| Compound | Symmetry | System | experimental value | Theory | Volume [Å³/atom] |
|---|---|---|---|---|---|
| trigonal La₂Au₆Al | P3̄m1 | - | - | MACE-MPA-0 (machine-learned potential) | 22.2 |
| cesium sodium scandium chloride double perovskite | Fm3̄m | +1% biaxial strain in the (001) plane | - | mBEEF | 30.3 |
| SrTiO3 | I4/m | - | SrTiO3 (Pm-3m): volume = 11.91 Å³/atom (diffraction) | PET-OMAD-S (machine-learned potential) | 14.0 |
| Zr5W4 | I4/mmm | - | - | PBEsol | 18.9 |
| C4H10N2O4 | P212121 | at 8 GPa | C4H10N2O4 (P212121) at ambient pressure: volume = 8.11 Å³/atom (diffraction) | r2SCAN+rVV10 | 6.4 |
| rhombohedral CB₄Cl₆O | R3m | at 1 GPa | CB4Cl6O (R3m) at ambient pressure: volume = 22.69 Å³/atom (292 K, diffraction) | r2SCAN+D3(BJ) | 19.7 |
| hexagonal BiSF | P6₃mc | - | - | BEEF-vdW | 23.0 |
| trigonal Al₄N₂AsSb | P3m1 | at 15 GPa | - | PBEsol | 14.0 |